PtNiO4 (#12), -2% (100) biaxial strain
functional: PBE+D3(BJ)
a-axis lattice constant: 9.040 Å
lattice constant b: 2.937 Å
lattice parameter c: 5.064 Å
ρ_calc: 8.021 g/cc
average nearest-neighbor distance: 1.911 Å
distance from oxygen to the closest atom in its first coordination shell: 1.878 Å

TiAl (#187)
functional: DFT (PBEsol)
a-axis lattice constant: 2.848 Å
lattice parameter c: 4.621 Å
ρ_calc: 3.829 g/cc
average nearest-neighbor distance: 2.836 Å
experiment: TiAl (γ, P4/mmm): density 3.7 g/cm³

anatase HfO2, -2% (001) biaxial strain
functional: DFT (PBE)
a-axis lattice constant: 3.925 Å
lattice parameter c: 10.86 Å
ρ_calc: 8.359 g/cc
average nearest-neighbor distance: 2.040 Å
distance from oxygen to the closest atom in its first coordination shell: 2.040 Å
maximum distance from O to its first-shell neighbors: 2.156 Å
experiment: unstrained HfO2 (phase not stated): density 10.108 g/cm³ (X-ray diffraction)

Ba2RuPbO6 (P4/mmm)
functional: DFT (PBEsol)
a-axis lattice constant: 4.174 Å
lattice parameter c: 8.409 Å
ρ_calc: 7.696 g/cc
average nearest-neighbor distance: 2.195 Å
distance from barium to the closest atom in its first coordination shell: 2.881 Å
maximum distance from Ba to its first-shell neighbors: 3.046 Å

AgWO3 (#221)
functional: DFT (PBEsol)
a-axis lattice constant: 3.895 Å
ρ_calc: 9.545 g/cc
average nearest-neighbor distance: 2.109 Å

Sn4GeSeTe4 (#160), at p = 1.5 GPa
functional: DFT (PBE)
a-axis lattice constant: 4.370 Å
lattice parameter c: 54.28 Å
ρ_calc: 6.309 g/cc
average nearest-neighbor distance: 3.004 Å
distance from tellurium to the closest atom in its first coordination shell: 2.927 Å
maximum distance from Te to its first-shell neighbors: 3.266 Å

tetragonal LaC2 (#139), at p = 8 GPa
functional: DFT (PBE)
a-axis lattice constant: 3.833 Å
lattice parameter c: 6.467 Å
ρ_calc: 5.695 g/cc
average nearest-neighbor distance: 1.724 Å
distance from carbon to the closest atom in its first coordination shell: 1.293 Å
maximum distance from C to its first-shell neighbors: 1.293 Å
experiment: LaC2 (CaC2 type, I4/mmm) at ambient pressure: density 5.32 g/cm³; LaC2 (body-centred tetragonal, I4/mmm) at ambient pressure: a = 3.94, c = 6.572 Å

La2MgIn9 (#164), +1.5% (0001) biaxial strain
functional: r2SCAN meta-GGA
a-axis lattice constant: 6.737 Å
lattice parameter c: 8.217 Å
ρ_calc: 6.866 g/cc
average nearest-neighbor distance: 3.278 Å
distance from lanthanum to the closest atom in its first coordination shell: 3.373 Å
maximum distance from La to its first-shell neighbors: 3.420 Å

ZnTlGaO4 (R3m)
functional: DFT (PBE)
a-axis lattice constant: 3.429 Å
lattice parameter c: 26.29 Å
ρ_calc: 7.508 g/cc
average nearest-neighbor distance: 2.024 Å
distance from zinc to the closest atom in its first coordination shell: 2.003 Å
maximum distance from Zn to its first-shell neighbors: 2.041 Å

Pb3SnTi2O9 (#8), -0.5% axial strain in the [010] direction
functional: DFT-LDA
remark: doubtful: the cell may not be fully relaxed
a-axis lattice constant: 9.814 Å
lattice parameter c: 6.849 Å
ρ_calc: 8.762 g/cc
average nearest-neighbor distance: 2.013 Å
distance from oxygen to the closest atom in its first coordination shell: 1.808 Å
maximum distance from O to its first-shell neighbors: 2.100 Å

KNO2 (#8)
functional: DFT (PBEsol)
a-axis lattice constant: 7.438 Å
lattice constant b: 5.793 Å
lattice parameter c: 4.071 Å
ρ_calc: 1.918 g/cc
average nearest-neighbor distance: 1.644 Å
β (conventional cell): 122.8 °
experiment: density 1.915 g/cm³ (monoclinic)

Se (#12), at p = 6 GPa
functional: r2SCAN meta-GGA
a-axis lattice constant: 6.592 Å
lattice constant b: 3.700 Å
lattice parameter c: 5.168 Å
ρ_calc: 6.244 g/cc
average nearest-neighbor distance: 2.620 Å
distance from selenium to the closest atom in its first coordination shell: 2.602 Å
experiment: Se (phase not stated) at ambient pressure: density 4.79 g/cm³ (at STP)

Sc4In3N7 (#12)
functional: r2SCAN meta-GGA
a-axis lattice constant: 10.71 Å
lattice constant b: 3.236 Å
lattice parameter c: 9.683 Å
ρ_calc: 6.194 g/cc
average nearest-neighbor distance: 2.246 Å
β (conventional cell): 96.00 °

CoPd2NiGe4 (#6), +1.5% axial strain in the [001] direction
functional: DFT-LDA
a-axis lattice constant: 5.497 Å
lattice constant b: 3.365 Å
lattice parameter c: 6.088 Å
ρ_calc: 9.157 g/cc
average nearest-neighbor distance: 2.375 Å
distance from nickel to the closest atom in its first coordination shell: 2.399 Å

bcc Mo
functional: DFT (PBEsol)
a-axis lattice constant: 3.132 Å
ρ_calc: 10.38 g/cc
average nearest-neighbor distance: 2.712 Å
experiment: a = 3.147 Å (body-centred cubic), density 10.2 g/cm³ (bc cubic, 293 K)

SrFeCo4O7 (#36)
functional: PBE+U
a-axis lattice constant: 6.209 Å
lattice constant b: 10.51 Å
lattice parameter c: 9.907 Å

Ru2CoNiSi8 (#8), -2% axial strain in the [010] direction
functional: DFT (PBEsol)
a-axis lattice constant: 12.50 Å
lattice constant b: 3.688 Å
lattice parameter c: 7.056 Å
ρ_calc: 5.578 g/cc
average nearest-neighbor distance: 2.310 Å
distance from silicon to the closest atom in its first coordination shell: 2.257 Å

LiCu2CrO3 (#136)
functional: PBE+U
a-axis lattice constant: 9.237 Å
lattice parameter c: 3.719 Å

ZrTaNb4N6 (#156), at p = 20 GPa
functional: DFT (PBE)
a-axis lattice constant: 3.088 Å
lattice parameter c: 15.06 Å
ρ_calc: 9.716 g/cc
average nearest-neighbor distance: 2.170 Å
distance from zirconium to the closest atom in its first coordination shell: 2.221 Å
maximum distance from Zr to its first-shell neighbors: 2.241 Å

Al4PAs2Sb (#160)
functional: DFT (PBEsol)
a-axis lattice constant: 4.062 Å
lattice parameter c: 39.92 Å
ρ_calc: 3.585 g/cc
average nearest-neighbor distance: 2.453 Å
distance from antimony to the closest atom in its first coordination shell: 2.577 Å
maximum distance from Sb to its first-shell neighbors: 2.652 Å

InGaAl2O6 (Cm), +1.5% uniaxial strain along [001]
functional: DFT-LDA
a-axis lattice constant: 11.20 Å
lattice constant b: 2.979 Å
lattice parameter c: 6.270 Å
ρ_calc: 5.508 g/cc
average nearest-neighbor distance: 1.871 Å
distance from aluminum to the closest atom in its first coordination shell: 1.738 Å

ordered GaTe0.5Se0.5 (#156), at p = 6 GPa
functional: r2SCAN+D3(BJ)
a-axis lattice constant: 3.797 Å
lattice parameter c: 30.63 Å
ρ_calc: 6.009 g/cc
average nearest-neighbor distance: 2.438 Å
distance from selenium to the closest atom in its first coordination shell: 2.447 Å
maximum distance from Se to its first-shell neighbors: 2.451 Å

Sc2InGaO6 (#8)
functional: DFT (PBEsol)
a-axis lattice constant: 11.38 Å
lattice constant b: 3.151 Å
lattice parameter c: 6.834 Å
ρ_calc: 5.203 g/cc
average nearest-neighbor distance: 1.997 Å
β (conventional cell): 105.3 °

Ba4CrO6 (#167)
functional: PBE+U
a-axis lattice constant: 10.21 Å
lattice parameter c: 12.83 Å

AlTaS4 (#65)
functional: DFT (PBEsol)
a-axis lattice constant: 8.010 Å
lattice constant b: 8.455 Å
lattice parameter c: 3.439 Å
ρ_calc: 4.794 g/cc
average nearest-neighbor distance: 2.367 Å
distance from sulfur to the closest atom in its first coordination shell: 2.320 Å

Au4InAg (#146), -1% (0001) biaxial strain
functional: DFT (PBEsol)
a-axis lattice constant: 4.993 Å
lattice parameter c: 14.58 Å
ρ_calc: 15.99 g/cc
average nearest-neighbor distance: 2.874 Å
distance from indium to the closest atom in its first coordination shell: 2.883 Å
maximum distance from In to its first-shell neighbors: 2.958 Å

Cd3PSb (#25), -1% (001) biaxial strain
functional: DFT (PBEsol)
a-axis lattice constant: 4.250 Å
lattice constant b: 4.502 Å
lattice parameter c: 6.782 Å
ρ_calc: 6.270 g/cc
average nearest-neighbor distance: 2.701 Å
distance from cadmium to the closest atom in its first coordination shell: 2.635 Å

DyFe2Al (#164)
functional: DFT (PBE)
a-axis lattice constant: 5.287 Å
lattice parameter c: 16.26 Å

stannite Cu2ZnGeS4, at p = 4 GPa
functional: r2SCAN meta-GGA
a-axis lattice constant: 5.205 Å
lattice parameter c: 10.47 Å
ρ_calc: 4.605 g/cc
average nearest-neighbor distance: 2.245 Å
mean S-site bond distance (CN = 4): 2.259 Å
experiment: Cu2ZnGeS4 (I-42m) at ambient pressure: a = 5.34 Å; Cu2ZnGeS4 (stannite, I-42m) at ambient pressure: density 4.354 g/cm³ (300 K, X-ray)

ramsdellite MnO2 (Pnma), +3% biaxial strain in the (001) plane
functional: DFT (PBE)
a-axis lattice constant: 9.571 Å
lattice constant b: 2.956 Å
lattice parameter c: 4.417 Å
ρ_calc: 4.620 g/cc
average nearest-neighbor distance: 1.909 Å
distance from oxygen to the closest atom in its first coordination shell: 1.899 Å
experiment: MnO2 (Pnma): a = 9.273, b = 2.864, c = 4.522 Å (298 K, time-of-flight neutron powder diffraction, on the paper's own axes); unstrained MnO2 (ramsdellite, Pnma): density 4.83 g/cm³ (measured specific gravity)

ordered Si0.5Sn0.5 (#166)
functional: r2SCAN meta-GGA
a-axis lattice constant: 4.209 Å
lattice parameter c: 21.21 Å
ρ_calc: 4.496 g/cc
average nearest-neighbor distance: 2.555 Å

HfZr2Ti2N5 (R-3m), -2% uniaxial strain along [0001]
functional: DFT (PBEsol)
a-axis lattice constant: 3.138 Å
lattice parameter c: 37.44 Å
ρ_calc: 8.219 g/cc
average nearest-neighbor distance: 2.183 Å
distance from nitrogen to the closest atom in its first coordination shell: 2.143 Å
maximum distance from N to its first-shell neighbors: 2.268 Å